r2SCAN meta-GGA run on CaPtGa2 (space group Cmcm), (001) surface, 13.8 Å film (remark: doubtful) finished: average DOS within approximately ±0.2 eV of the Fermi level = 0.449 states/eV per atom
OFR2 run on Ca3Cu2Ni2As4 (calcium copper nickel arsenide) (space group P-3m1, no. 164), neutral copper-on-arsenic antisite defect (Cu_As) (4-fold site), vs. pure elements, 33 atoms/cell (remark: doubtful: it includes the strain energy of another functional's geometry) finished: E_f = 2.57 eV
GGA-PBEsol run on Cd3ZnO4 (space group Pmn21), Sb substituting for Zn, 1 in 4 (remark: doubtful) finished: substitution energy E_sub = 0.98 eV
r2SCAN meta-GGA run on Cd8S3Se5 (space group P3m1, no. 156), bromine incorporated on the selenium sublattice (Br_Se) (site 2 of 5), substituted fraction x = 1/15 finished: computed HOMO-LUMO gap = 0.000 eV
GGA-PBEsol run on HgAsP, slab cut parallel to the (11-20) plane, thickness: approx. 9 Å, indexing: ordered cell, substitution: N for outermost P finished: E_vac − E_CBM = 4.51 eV
r2SCAN meta-GGA run on Ag2PdCoF6 (silver palladium cobalt fluoride) (space group P-1, no. 2), (110) facet, film thickness 6.4 Å finished: net spin moment = 0.30 μB per atom
HISS run on W3Mo2Ni (space group Amm2), (010) surface, 9.7 Å film (remark: doubtful: it includes the strain energy of another functional's geometry) finished: surface formation energy = 3.62 J/m2
GGA-PBEsol run on Ga4P2AsSb (space group Pm, no. 6), neutral antimony-on-arsenic antisite defect (Sb_As), vs. pure elements, 32 atoms/cell finished: E_f = 0.59 eV
BEEF-vdW run on Fe-Co-Ni-Pd compound Fe2Co8Ni5Pd (space group Cm, no. 8) (remark: doubtful: it includes the strain energy of another functional's geometry) finished: formation energy referenced to the Pm phases of FeCo4Pd3 and FeCo4Ni3 = 5.571 meV/atom
PET-MAD-S 1.6 (machine-learned potential) run on La-Ag-Al compound La2AgAl7 (space group P-4m2, no. 115), zinc incorporated on the aluminum sublattice (Zn_Al) (site 2 of 5), substituted fraction x = 1/28 finished: substitution energy E_sub = -0.11 eV
r2SCAN meta-GGA run on CuBiS2 (copper bismuth sulfide) (space group Fdd2, no. 43), (100) facet, film thickness 7.6 Å finished: surface formation energy = 0.18 J/m2
r2SCAN+rVV10 run on Sc3GaO (scandium gallium oxide) (space group P6_3/mmc, no. 194), (10-10) facet, film thickness 5.3 Å finished: electron work function = 4.03 eV
r2SCAN meta-GGA run on YbPd2Si (ytterbium palladium silicide) (space group Pnma, no. 62) finished: V/N = 17.4 A^3/atom; vs observed: volume 16.92 Å³/atom (298 K, diffraction)
HSE06 hybrid DFT run on Co2AlSi2 (cobalt aluminum silicide) (space group P-3m1, no. 164), chromium incorporated on the aluminum sublattice (Cr_Al), substituted fraction x = 1/6 finished: average DOS within approximately ±0.4 eV of the Fermi level = 0.269 states/eV per atom, spin polarization near the Fermi level = -0.42 %, total spin magnetic moment of the cell = 4.074 Bohr magnetons, maximum local spin moment = 3.158 Bohr magnetons
HSE06 hybrid DFT run on Hg3ZnSe4 (space group I-42m), (100) surface, 15.0 Å film finished: ionization energy = 6.56 eV
vdW-DF-C09 run on Ag-Cu-Co-Sn compound Ag3CuCo2Sn2 (space group R-3m, no. 166) (remark: doubtful) finished: spin polarization near the Fermi level = -19.86 %, maximum local spin moment = 0.330 Bohr magnetons
r2SCAN+rVV10 run on fergusonite YNbO4 (space group C2/c), Co substituting for Nb, 1 in 4 finished: computed maximum bandgap in the neighbourhood of the Fermi energy = 1.649 eV, computed HOMO-LUMO gap = 0.857 eV; vs observed: undoped YNbO4 (C2/c): band gap 4.1 eV
HSE06 hybrid DFT run on Ag2CdGeSe3Te (space group Cm, no. 8), (010) facet, film thickness 12.6 Å finished: computed VBM–CBM gap = 1.63 eV
PBEsol+D3(BJ) run on BaLaNO (space group Pmc2_1, no. 26), neutral nitrogen self-interstitial (N_i), vs. pure elements, 32 atoms/cell (remark: doubtful: it includes the strain energy of another functional's geometry) finished: E_f = -0.35 eV
vdW-DF2 run on K6CuSi2O8 (space group P-1, no. 2), fluorine incorporated on the oxygen sublattice (F_O) (site 4 of 4), substituted fraction x = 1/16 finished: total spin magnetic moment of the cell = 1.001 Bohr magnetons, maximum local spin moment = 0.523 Bohr magnetons
MS0 run on Pb4S3Se (space group Pmmn), (010) surface, 9.0 Å film (remark: doubtful: it includes the strain energy of another functional's geometry) finished: surface formation energy = 0.25 J/m2
BEEF-vdW run on Fe (space group R-3m, no. 166) finished: V/N = 10.3 A^3/atom; vs observed: Fe (Im-3m): volume 11.73 Å³/atom (diffraction)
PET-MAD-S 1.6 (machine-learned potential) run on Cu2Si (copper silicide) (space group P-62m, no. 189) finished: bulk modulus B_0 = 128 GPa
GGA-PBEsol run on Pd9ZnBi2 (space group P4/mmm), Cd substituting for Pd (site 4 of 4), 11.1% Cd finished: average DOS within approximately ±0.4 eV of the Fermi level = 0.473 states/eV per atom